First-principles data

## RhZnScO4 (Imma, no. 74), biaxially strained by +0.75% in the (100) plane
DFT (r2SCAN) results
lattice constant a: 6.085 Å
lattice constant b: 6.202 Å
lattice constant c: 8.469 Å
density: 5.761 g/cm³
mean distance to the nearest neighbour: 2.008 Å
shortest distance from Rh to its first shell of neighbours: 2.073 Å

## Li2PbSnS2Se2 (C2)
DFT (r2SCAN) results
lattice constant a: 10.65 Å
lattice constant b: 6.857 Å
lattice constant c: 6.801 Å
density: 4.803 g/cm³
mean distance to the nearest neighbour: 2.510 Å
β of the conventional cell: 128.5 °

## AlBP2 (P-4m2, no. 115), at 8 GPa
DFT (r2SCAN) results
lattice constant a: 3.408 Å
lattice constant c: 5.132 Å
density: 2.778 g/cm³
mean distance to the nearest neighbour: 2.075 Å
shortest distance from B to its first shell of neighbours: 2.010 Å
longest distance from B to its first shell of neighbours: 2.010 Å

## tetragonal Fe2B (I4/mcm, no. 140)
DFT (r2SCAN) results
lattice constant a: 5.090 Å
lattice constant c: 4.238 Å
density: 7.412 g/cm³
mean distance to the nearest neighbour: 2.154 Å
experimental value: a = 5.1, c = 4.24 Å (CuAl2 type (C16)), density = 7.336 g/cm³ (X-ray)

## GaRhS (Pmn21, no. 31), uniaxial strain ∥ [010]: +1%
hybrid DFT (HSE06) results
lattice constant a: 2.896 Å
lattice constant b: 5.449 Å
lattice constant c: 6.125 Å
density: 7.032 g/cm³
mean distance to the nearest neighbour: 2.332 Å
shortest distance from S to its first shell of neighbours: 2.274 Å

## CuPt-ordered Ga0.5Al0.5As (R3m, no. 160), at 1 GPa
DFT (r2SCAN) results
lattice constant a: 3.994 Å
lattice constant c: 19.56 Å
density: 4.544 g/cm³
mean distance to the nearest neighbour: 2.445 Å
shortest distance from Ga to its first shell of neighbours: 2.447 Å
longest distance from Ga to its first shell of neighbours: 2.448 Å

## L10 PtV
DFT (PBEsol) results
lattice constant a: 2.668 Å
lattice constant c: 3.861 Å
density: 14.87 g/cm³
mean distance to the nearest neighbour: 2.668 Å
experimental value: a = 2.694, c = 3.88 Å (diffraction)

## GaIrRuTi (F-43m, no. 216)
DFT (r2SCAN) results
lattice constant a: 6.080 Å
density: 12.15 g/cm³
mean distance to the nearest neighbour: 2.633 Å

## cadmoselite (CdSe), at 6 GPa
DFT (r2SCAN) results
lattice constant a: 4.205 Å
lattice constant c: 6.883 Å
density: 6.030 g/cm³
mean distance to the nearest neighbour: 2.577 Å
shortest distance from Cd to its first shell of neighbours: 2.577 Å
longest distance from Cd to its first shell of neighbours: 2.579 Å
experimental value: CdSe (P63mc) at ambient pressure: density = 5.66 g/cm³; CdSe (hexagonal, point group 6mm, P63mc) at ambient pressure: a = 4.3 Å (single crystal)

## zinc-blende GaSb (F-43m)
DFT (r2SCAN) results
lattice constant a: 6.134 Å
density: 5.511 g/cm³
mean distance to the nearest neighbour: 2.656 Å
shortest distance from Ga to another atom: 2.656 Å
experimental value: a = 6.095 Å (diamond-like), density = 5.62 g/cm³ (298 K)

## Fe2As2O7 (C2/m, no. 12)
DFT (PBEsol) results
lattice constant a: 6.271 Å
density: 4.726 g/cm³
β of the conventional cell: 100.5 °

## AlSiP (R3m, no. 160), biaxially strained by +2.25% in the (11-20) plane
DFT (r2SCAN) results
lattice constant a: 3.907 Å
lattice constant c: 29.30 Å
density: 2.251 g/cm³
mean distance to the nearest neighbour: 2.362 Å
shortest distance from Si to its first shell of neighbours: 2.319 Å
longest distance from Si to its first shell of neighbours: 2.537 Å